Computed values

PET-OMat-S (machine-learned potential) predicts that Cd2SeTe in P3m1, no. 156 has a G_VRH of 13.68 GPa, a modulus of elasticity (Hill average) of 36.70 GPa and a relative energy vs. the R3m polymorph of 0.87 meV/atom. DFT (PBE) predicts that ZnSnO2 in R3m, no. 160 has a calculated electronic band gap of 0.4 eV. DFT (PBEsol) predicts that CsCl-type AlFe (-2% isotropic strain within the (001) plane) has a density of electronic states g(E) within roughly 0.2 eV on either side of the Fermi level of 1.112 states/eV per atom, an avg. Fermi velocity v_F of 3.016 10⁵ m/s, a degree of spin polarisation around E_F of -76.33 % and a highest spin magnetic moment among all atomic sites of 0.754 μ_B. As measured, unstrained AlFe (Pm-3m) has an ordered moment of 0 μB (for Fe). rev-vdW-DF2 predicts that AlGaO3 in R3c, no. 161 (under 5 GPa pressure) has a mean atomic volume of 9 Å^3/atom. r2SCAN meta-GGA predicts that Co2PtNiSi4 in Pm (-3% biaxial strain in the (001) plane) has a density of electronic states g(E) within roughly 0.2 eV on either side of the Fermi level of 0.239 states/eV per atom. PET-MAD-S 1.6 (machine-learned potential) gives VWC2 in Pmm2, no. 25 (-2.25% isotropic strain within the (100) plane) a strain energy per atom of 20.98 meV/atom and a direction-averaged in-plane stress σ_ip (positive for tension) of -15.46 GPa. r2SCAN meta-GGA gives V2MnO4 in Fd-3m, no. 227 a highest spin magnetic moment among all atomic sites of 4.355 μ_B. In the lab, it shows an ordered moment of 4.2 μB (for Mn, roughly, at 5 K, by neutron diffraction, on a powder). DFT-LDA gives CuCoTi2 in P4/mmm, no. 123 (-0.5% isotropic strain within the (100) plane) (remark: doubtful) a magnetization M of 0.0 μB/atom. HSE06@PBE predicts that gamma-TeO2 (+1.5% isotropic strain within the (001) plane) has a calculated smallest direct gap of 4.360 eV. Measurements on unstrained TeO2 (alpha-TeO2 (paratellurite), P41212) find a smallest direct gap of 3.79 eV (powder, diffuse reflectance spectroscopy). DFT (PBE) predicts that Pd3TaTi2Si3 in Amm2, no. 38 (strained +1.5% in shear between [010] and [100]) has a density of electronic states g(E) within roughly 0.2 eV on either side of the Fermi level of 0.492 states/eV per atom, a strain energy per atom of 1.242 meV/atom and a τ of 1.745 GPa. MACE-MPA-0 (machine-learned potential) gives rock-salt InN in Fm-3m (-2.25% biaxial strain in the (001) plane) a mean atomic volume of 13 Å^3/atom. When unstrained InN (P63mc) is measured, the volume is 15.39 Å³/atom (diffraction). DFT (PBE) predicts that NiLiO2 in P4/mmm, no. 123 (+0.75% isotropic strain within the (110) plane) (remark: doubtful) has a direction-averaged in-plane stress σ_ip (positive for tension) of 2.370 GPa. DFT (PBE) gives Ti2LaLiO6 in I-42m, no. 121 (under 1.5 GPa pressure) a ΔV/V of -0.924 %. DFT (PBE) predicts that Ni in Fm-3m has a mean atomic volume of 11 Å^3/atom. Experimentally, it has a volume of 10.94 Å³/atom (293 K, diffraction). DFT (PBEsol) gives Y3Si6N11 in P4bm, no. 100 (+1% isotropic strain within the (001) plane) a mean atomic volume of 12 Å^3/atom. DFT (PBE) gives AlScO3 in R3c, no. 161 a formation energy per atom of -3.2 eV per atom.